Q: What does r²SCAN give for hexagonal Ga3Pd2RuSc3 (P-62m, #189)?
A: The volume is 16.8 Å³/atom.

Q: What does r²SCAN give for Al11S16 (P-4m2)?
A: The volume is 18.3 Å³/atom.

Task: estimate the r²SCAN result for Li2TaNbO4 (P-6m2).
Answer: volume 9.5 Å³/atom

Task: estimate the r²SCAN result for CeAgAs2 (P4/nmm).
Answer: volume 21.7 Å³/atom
In experiments on it, the volume is 21.88 Å³/atom (diffraction).